Q: What does hybrid DFT (HSE06) give for a film with its surfaces parallel to the (11-20) planes of MgSnAs2 (~9 Å thick, indexed on the ordered crystal's axes, outermost As replaced by P)?
A: The valence band maximum below the vacuum level is 5.6 eV.

Task: estimate the DFT (PBE) result for the (11-20) surface of TlBiS2 (space group R-3m) (4.1 Å film).
Answer: EA 3.0 eV

Task: estimate the DFT (PBEsol) result for the ScAlAs2 (11-20) surface (space group No. 166) (3.8-Å-thick slab).
Answer: valence band maximum below the vacuum level 4.8 eV

Q: What does DFT (LDA) give for the (110) surface of zinc-blende SnC (space group F-43m) (8.9 Å film, hydrogen-capped)?
A: The valence band maximum below the vacuum level is 4.7 eV.

Task: estimate the vdW-DF-C09 result for a substitutional nitrogen impurity at the oxygen site (N_O) (site 3 of 4) in ordered Mg0.25Zn0.75O (space group No. 6) (x_N = 12.5%).
Answer: theoretical widest gap in the density of states around E_F 1.097 eV and theoretical E_gap (HOMO-LUMO) 0.000 eV
Measurements on Mg0.25Zn0.75O (alloy, P63mc) find a band gap of 3.83 eV (film, optical absorption).

Task: estimate the DFT (PBE) result for Fe7Co5Pt2 (space group No. 65).
Answer: magnetic moment per atom 2.1 Bohr magnetons per atom

Task: estimate the r2SCAN+rVV10 result for orthorhombic SnSe (space group No. 62) (remark: doubtful: it includes the strain energy of another functional's geometry).
Answer: formation energy -0.5 eV atom⁻¹
In experiments on it, the formation enthalpy is -88.7 kJ/mol.

Q: What does PBE+rVV10L give for the TaNbO5 (100) surface (space group No. 31) (9.6-Å-thick slab)?
A: The theoretical band gap is 2.1 eV.

Task: estimate the DFT (r2SCAN) result for a substitutional gold impurity at the magnesium site (Au_Mg) (14-fold site) in K2Mg5Sn3 (space group No. 139) (x_Au = 10%).
Answer: average DOS within approximately ±0.4 eV of the Fermi level 0.370 states/eV per atom

Q: What does r2SCAN+D3(BJ) give for a sheet of SbBiSeTe2 (space group R3m) (3 layers)?
A: The hole eff. mass (directional harmonic avg.) is 1.008 m_e.

Task: estimate the DFT (r2SCAN) result for a neutral tungsten-site vacancy (V_W) (next to 3 S and 3 Se) in WSeS (space group No. 187) (supercell size: 36 atoms) (remark: doubtful).
Answer: total spin moment per cell 0.231 Bohr magnetons and maximum atom-resolved spin moment 0.050 Bohr magnetons

Task: estimate the HSE06@PBE result for the rocksalt LiCl (110) surface (space group No. 225) (19.7-Å-thick slab).
Answer: EA 1.3 eV

Task: estimate the revPBE result for the NaHg2 (10-10) surface (space group No. 191) (9.0-Å-thick slab).
Answer: average DOS within approximately ±0.2 eV of the Fermi level 0.287 states/eV per atom

Q: What does DFT (PBEsol) give for the ordered Mg0.2Cd0.4Zn0.4Te (11-20) surface (space group No. 160) (4.5-Å-thick slab)?
A: The E_surf is 0.2 J/m2.

Task: estimate the DFT (PBEsol) result for InGaAlAs3 (space group Imm2).
Answer: theoretical minimum direct energy gap 0.448 eV

Task: estimate the DFT (PBE) result for the Mo (001) surface (space group No. 229) (6.3-Å-thick slab).
Answer: average DOS within approximately ±0.2 eV of the Fermi level 1.320 states/eV per atom